First-principles data

rVV10 gives CaLaSe2 (R-3m) an average volume per atom of 27.8 Å³/atom.
Experimentally, PSi (Cmc21) has a volume of 20.64 Å³/atom (293 K, diffraction). HSE06+D3(BJ) predicts that PSi (P63mc) has an average volume per atom of 17.0 Å³/atom.
In the lab, CdCu2S4Si (Pmn21) shows a volume of 19.24 Å³/atom (diffraction). PBEsol gives CdCu2S4Si (Pmn21) an average volume per atom of 18.7 Å³/atom.
vdW-DF-cx+U gives BCuHgS4Zn (I-4) an average volume per atom of 17.5 Å³/atom.
r2SCAN predicts that Al5As2N2P (R3m) has an average volume per atom of 17.0 Å³/atom.
r2SCAN predicts that AlNbO4 (Cmmm) ((100) in-plane biaxial strain of +2%) has an average volume per atom of 10.7 Å³/atom.
LDA predicts that Rb2CdZnSb2 (P-6m2) has an average volume per atom of 32.7 Å³/atom.
r²SCAN-L predicts that PdV2 (P4/nmm) has an average volume per atom of 14.0 Å³/atom.
PBEsol gives Nb4NiPd3Ta4 (I4mm) an average volume per atom of 16.2 Å³/atom.
MS-PBEl gives Au2BaGaMg (I-4m2) an average volume per atom of 24.1 Å³/atom.
LDA predicts that ordered K0.5Rb0.5AlTe2 (P2/m) has an average volume per atom of 33.4 Å³/atom.
LDA gives Ca2HgPb (Fm-3m) an average volume per atom of 25.8 Å³/atom.
Experimentally, B2Fe (P6/mmm) has a volume of 8.12 Å³/atom (diffraction). PBEsol predicts that B2Fe (Pmmn) has an average volume per atom of 7.5 Å³/atom.
MACE-MPA-0 (machine-learned potential) predicts that AgAsCu2S4 (Pmn21) has an average volume per atom of 20.0 Å³/atom.
PBEsol predicts that Mg2SeTe (R-3m) (at 4 GPa) has an average volume per atom of 21.6 Å³/atom.
MACE-MPA-0 (machine-learned potential) predicts that K3Ag3Bi2 (R-3m) has an average volume per atom of 33.1 Å³/atom.
EAM (force field) predicts that AlNi2Ti (Fm-3m) has an average volume per atom of 13.9 Å³/atom.
In the lab, unstrained GaSe (P63/mmc) shows a volume of 24.24 Å³/atom (diffraction). rVV10 gives 2H β-GaSe ((10-10) in-plane biaxial strain of -1%) an average volume per atom of 25.3 Å³/atom.
B1WC predicts that CdCl6Sn (R-3) has an average volume per atom of 24.4 Å³/atom.
In experiments on unstrained CV2 (Pbcn), the volume is 10.99 Å³/atom (diffraction). rVV10 predicts that CV2 (P-3m1) (-1.2% uniaxial strain along [11-20]) has an average volume per atom of 11.0 Å³/atom.
r2SCAN gives H3MoW2 (Cmcm) an average volume per atom of 8.8 Å³/atom.
r2SCAN predicts that Cu3NPd (Pm-3m) has an average volume per atom of 11.4 Å³/atom.
LDA gives Cd2OSe (P3m1) (external pressure of 1 GPa) an average volume per atom of 20.5 Å³/atom.
r2SCAN predicts that HfMgRh4Zn2 (P4/mmm) has an average volume per atom of 14.5 Å³/atom.